Computed values

r²SCAN+rVV10 run on NaCaO(OH) (Cmcm, no. 63) finished: energy of formation = -2.16 eV/atom
r²SCAN+rVV10 run on Sr₃O₂(OH)₂ (R-3m, no. 166) finished: energy of formation = -2.45 eV/atom
HSE06 run on Mg₂HgS₂Br₂ (C2/m, no. 12) finished: energy of formation = -1.23 eV/atom
r2SCAN run on Cd(NH₃)F₂ (R3m, no. 160) finished: energy of formation = -1.24 eV/atom
rev-vdW-DF2 run on Si2Te3 (P-31m) finished: energy of formation = 0.02 eV/atom; vs experiment: Si2Te3 (P-31c): formation enthalpy = -18.3 kcal/mol, or -0.159 eV/atom (mass spectrometry of vapour)
r2SCAN run on Hf₂Al₂C₃Bi (R-3m, no. 166) finished: energy of formation = -0.56 eV/atom
r2SCAN run on P₃N₃F₆ (Pnma, no. 62) finished: energy of formation = -1.93 eV/atom
r2SCAN run on LiFeO₂ (lithium iron(III) oxide) (C2/m, no. 12) finished: energy of formation = -1.85 eV/atom; vs experiment: LiFeO2 (alloy, Fm-3m): formation enthalpy = -750.7 kJ/mol (solution calorimetry)
r2SCAN run on Ga2HfSe4 (R3m) finished: energy of formation = -1.06 eV/atom
r2SCAN run on MgRu₂OsGeSi₃ (P-1, no. 2) finished: energy of formation = -0.46 eV/atom
r2SCAN run on Sr₇LaCu₄V₄O₂₄ (P-43m, no. 215) finished: energy of formation = -2.48 eV/atom
r2SCAN run on NiB (nickel monoboride) (Cmcm, no. 63) finished: energy of formation = -0.24 eV/atom; vs experiment: formation enthalpy = -46.4 kJ/mol (orthorhombic, 298 K)
r2SCAN run on Ni₈Rh₄SnSb₈Te₇ (P3m1, no. 156), no spin finished: energy of formation = -0.32 eV/atom
MS2 run on CaAu4ZnIn (I-4m2) finished: energy of formation = -0.42 eV/atom
r²SCAN+U+rVV10 run on Co₃(HPO₃)₂(OH)₂ (R-3m, no. 166) finished: energy of formation = -1.45 eV/atom
r2SCAN run on C15 ZrMo₂ (Fd-3m, no. 227) finished: energy of formation = -0.13 eV/atom; vs experiment: formation enthalpy = -17.4 kJ/mol, or -0.06011 eV/atom (powder, high-temperature direct synthesis calorimetry)
r²SCAN+rVV10 run on Ti(IO₃)₄ (titanium(IV) iodate) (P-1, no. 2) finished: energy of formation = -0.88 eV/atom
r2SCAN run on LiZr₃₀Ge₈N₁₀Te₄ (P2/m, no. 10) finished: energy of formation = -1.28 eV/atom
r2SCAN run on Sc₃O (P-3m1, no. 164) finished: energy of formation = -1.54 eV/atom
r²SCAN+U run on PbCu4Au3O12 (Im-3) finished: energy of formation = -0.51 eV/atom
r²SCAN+U+rVV10 run on V₂(BF₄)F₆ (P1, no. 1) finished: energy of formation = -2.98 eV/atom
r2SCAN run on Cu6SeS2 (P41212) finished: energy of formation = -0.17 eV/atom
r2SCAN run on LiInC₂ (R-3m, no. 166) finished: energy of formation = -0.11 eV/atom
r2SCAN run on Ti₂Ge₂N (P6₃mc, no. 186) finished: energy of formation = -0.81 eV/atom